Computed values

Experimentally, Si3N4 (Fd-3m) has a = 7.8 Å (γ, powder, X-ray diffraction).
Q: What does r²SCAN give for gamma-Si₃N₄ (space group Fd3̄m, cubic)?
A: The lattice parameter a is 7.730 angstrom.

When FeLiP (P4/nmm) is measured, a = 3.694, c = 6.045 Å (tetragonal Cu2Sb type, powder X-ray diffraction).
Q: What does GGA-PBEsol give for tetragonal FeLiP (space group P4/nmm, tetragonal)?
A: The lattice parameter a is 3.649 angstrom.

Q: What does PBE+D3(BJ) give for monoclinic SnTiS₄ (space group P2/m, monoclinic)?
A: The lattice parameter a is 5.577 angstrom, the b lattice parameter is 3.522 angstrom, the c lattice constant is 6.242 angstrom, the density ρ is 3.994 g/cc, the mean nearest-neighbor separation is 2.466 angstrom and the conventional-cell β is 91.19 °.

Q: What does GGA-PBEsol give for Sb at the Ge position (SbGe) in β-Ge₃N₄ (1 in every 12 substituted)?
A: The lattice parameter a is 8.106 angstrom, the c lattice constant is 3.130 angstrom and the relative change in mean atomic volume is 2.792 %.

Q: What does GGA-PBE give for trigonal CeSrO₃ (space group P3m1, trigonal) (at a (0001) biaxial strain of -1.5%, indices referred to the ordered structure's axes)?
A: The lattice parameter a is 3.804 angstrom and the c lattice constant is 6.167 angstrom.

In the lab, CdTe (P63mc) shows a = 4.57, c = 7.47 Å (wurtzite, 298 K) and a density of 5.9 g/cm³ (wurtzite, 300 K).
Task: estimate the GGA-PBE result for hexagonal CdTe.
Answer: lattice parameter a 4.676 angstrom, c lattice constant 7.664 angstrom, density ρ 5.492 g/cc, mean nearest-neighbor separation 2.866 angstrom and average bond length from Te to its 4 closest atoms 2.867 angstrom

Q: What does r²SCAN give for trigonal GaInSb₂ (space group P3m1, trigonal)?
A: The lattice parameter a is 4.475 angstrom and the c lattice constant is 7.398 angstrom.

As measured, LiF (Fm-3m) has a = 4.02 Å (X-ray diffraction) and a density of 2.64 g/cm³ (NaCl type).
Q: What does GGA-PBEsol give for LiF (space group Fm-3m)?
A: The lattice parameter a is 4.002 angstrom, the density ρ is 2.688 g/cc, the mean nearest-neighbor separation is 2.001 angstrom and the average bond length from Li to its 6 closest atoms is 2.001 angstrom.

Task: estimate the GGA-PBE result for Zr at the Ta position (ZrTa) in monoclinic TaLaO₄ (1 in every 4 substituted).
Answer: lattice parameter a 7.771 angstrom, b lattice parameter 5.589 angstrom, c lattice constant 7.898 angstrom, average bond length at the dopant site (6 nearest neighbors) 2.106 angstrom and relative change in mean atomic volume 1.189 %

Q: What does GGA-PBEsol give for tetragonal ZrHf₃O₈ (space group I4̄2m, tetragonal)?
A: The lattice parameter a is 5.036 angstrom and the c lattice constant is 10.29 angstrom.

Experiment gives Ta2BaO6 (hexagonal, P6/mmm) a density of 7.65 g/cm³ (experimental density).
Task: estimate the GGA-PBEsol result for orthorhombic Ta₂BaO₆ (space group Pbam, orthorhombic).
Answer: lattice parameter a 6.087 angstrom, b lattice parameter 10.42 angstrom, c lattice constant 3.918 angstrom, density ρ 7.958 g/cc, mean nearest-neighbor separation 2.020 angstrom and shortest interatomic distance d_min 1.915 angstrom

Q: What does GGA-PBEsol give for monoclinic Al₄ScYN₆ (space group Cm, monoclinic)?
A: The lattice parameter a is 5.707 angstrom, the b lattice parameter is 9.966 angstrom and the c lattice constant is 5.042 angstrom.

Experimentally, PbCa3O (Pm-3m) has a = 4.847 Å (antiperovskite).
Task: estimate the GGA-PBEsol result for antiperovskite PbCa₃O.
Answer: lattice parameter a 4.804 angstrom

Task: estimate the GGA-PBEsol result for HgZn2SeTe2 (space group P3m1).
Answer: lattice parameter a 4.285 angstrom, c lattice constant 10.60 angstrom, density ρ 6.554 g/cc, mean nearest-neighbor separation 2.598 angstrom and shortest interatomic distance d_min 2.558 angstrom

Q: What does GGA-PBEsol give for Pb substituting for Al in LaYAl2O6 (space group R32) (1 in 8)?
A: The lattice parameter a is 5.398 angstrom, the c lattice constant is 13.17 angstrom, the average bond length at the dopant site (6 nearest neighbors) is 2.222 angstrom and the relative change in mean atomic volume is 5.953 %.

Q: What does PBE+D3(BJ) give for orthorhombic Mo₃TaS₆Se₂ (space group Imm2, orthorhombic)?
A: The lattice parameter a is 3.225 angstrom, the b lattice parameter is 24.25 angstrom and the c lattice constant is 5.582 angstrom.

Task: estimate the GGA-PBE result for trigonal Al₃ScO₆ (space group P3̄m1, trigonal).
Answer: lattice parameter a 3.144 angstrom, c lattice constant 11.71 angstrom, density ρ 3.676 g/cc, mean nearest-neighbor separation 1.913 angstrom and shortest interatomic distance d_min 1.815 angstrom

Q: What does GGA-PBE give for GeSi3O8 (space group C2/m)?
A: The lattice parameter a is 8.580 angstrom, the b lattice parameter is 5.494 angstrom, the c lattice constant is 4.302 angstrom and the conventional-cell β is 90.49 °.

Q: What does GGA-PBEsol give for N substituting for O (3-fold site) in SrCu2O3 (space group Cmmm) (8.33% N)?
A: The lattice parameter a is 3.902 angstrom, the b lattice parameter is 11.45 angstrom, the c lattice constant is 3.523 angstrom, the average bond length at the dopant site (3 nearest neighbors) is 1.880 angstrom and the relative change in mean atomic volume is 0.273 %.

Q: What does PBE+D3(BJ) give for As at the Se position (AsSe) (site 1 of 4) in monoclinic Mo₄Se₄TeS₃ (space group Cm, monoclinic) (1 in every 8 substituted)?
A: The lattice parameter a is 25.45 angstrom, the b lattice parameter is 3.269 angstrom, the c lattice constant is 5.642 angstrom, the average bond length at the dopant site (3 nearest neighbors) is 2.509 angstrom and the relative change in mean atomic volume is -1.680 %.

Measurements on AuCsCl3 (I4/mmm) find a = 7.495, c = 10.88 Å (tetragonal distorted perovskite, powder X-ray diffraction).
Q: What does GGA-PBEsol give for mixed-valence perovskite AuCsCl₃?
A: The lattice parameter a is 7.311 angstrom and the c lattice constant is 10.82 angstrom.

When CuTe2 (Pa-3) is measured, a = 6.605 Å.
Task: estimate the GGA-PBE result for pyrite CuTe₂.
Answer: lattice parameter a 6.654 angstrom

Experimentally, La2O2S (P-3m1) has a = 4.04 Å (hexagonal) and a density of 5.87 g/cm³ (293 K).
Q: What does GGA-PBE give for hexagonal La₂O₂S (space group P3̄m1, trigonal)?
A: The lattice parameter a is 4.069 angstrom, the c lattice constant is 6.969 angstrom, the density ρ is 5.681 g/cc, the mean nearest-neighbor separation is 2.552 angstrom and the shortest interatomic distance d_min is 2.427 angstrom.

Task: estimate the GGA-PBEsol result for Cd substituting for Ag in RuNiAgAl2 (space group I4mm) (1 in 5).
Answer: lattice parameter a 2.989 angstrom, c lattice constant 15.17 angstrom, average bond length at the dopant site (14 nearest neighbors) 2.863 angstrom and relative change in mean atomic volume 0.974 %

Q: What does r²SCAN give for N at the O position (NO) in scheelite WSrO₄ (space group I4₁/a, tetragonal) (12.5% N-doped)?
A: The lattice parameter a is 5.468 angstrom, the c lattice constant is 12.03 angstrom, the average distance from the dopant site to its nearest neighbor is 1.859 angstrom and the relative change in mean atomic volume is 1.534 %.

Task: estimate the GGA-PBEsol result for Ga at the Al position (GaAl) in rhombohedral AlAu₄ (space group R3̄m, rhombohedral) (1 in every 7 substituted).
Answer: lattice parameter a 2.979 angstrom, c lattice constant 32.71 angstrom, average bond length at the dopant site (12 nearest neighbors) 2.817 angstrom and relative change in mean atomic volume 0.073 %

Q: What does GGA-PBEsol give for Al substituting for Zn in CdZnO2 (space group P-4m2) (1 in 8)?
A: The lattice parameter a is 3.334 angstrom, the c lattice constant is 4.918 angstrom, the average bond length at the dopant site (4 nearest neighbors) is 1.800 angstrom and the relative change in mean atomic volume is -0.668 %.

Q: What does r2SCAN+D3(BJ) give for P substituting for Te in Bi2TeI (space group R-3m) (1 in 8)?
A: The lattice parameter a is 4.338 angstrom, the c lattice constant is 54.81 angstrom, the average bond length at the dopant site (3 nearest neighbors) is 2.730 angstrom and the relative change in mean atomic volume is -2.701 %.

Q: What does GGA-PBE give for hexagonal AuYO₂ (space group P6₃/mmc, hexagonal) (biaxially strained by -1.5% in the (0001) plane)?
A: The lattice parameter a is 3.528 angstrom and the c lattice constant is 12.24 angstrom.

Q: What does GGA-PBEsol give for I at the Se position (ISe) in rhombohedral K₄SeTe (space group R3̄m, rhombohedral) (25% I-doped)?
A: The lattice parameter a is 5.642 angstrom, the c lattice constant is 27.49 angstrom, the average bond length at the dopant site (8 nearest neighbors) is 3.647 angstrom and the relative change in mean atomic volume is 5.176 %.

Q: What does GGA-PBEsol give for Sn substituting for In in InGaAlP3 (space group P3m1) (1 in 4)?
A: The lattice parameter a is 3.965 angstrom, the c lattice constant is 9.696 angstrom, the average bond length at the dopant site (4 nearest neighbors) is 2.524 angstrom and the relative change in mean atomic volume is 0.417 %.

Measurements on PdSi (Pnma) find a = 5.599, b = 3.381, c = 6.133 Å (diffraction, on the paper's own axes) and a density of 7.69 g/cm³.
Task: estimate the GGA-PBEsol result for MnP-type PdSi.
Answer: lattice parameter a 5.551 angstrom, b lattice parameter 3.456 angstrom, c lattice constant 6.084 angstrom, density ρ 7.653 g/cc, mean nearest-neighbor separation 2.432 angstrom and shortest interatomic distance d_min 2.432 angstrom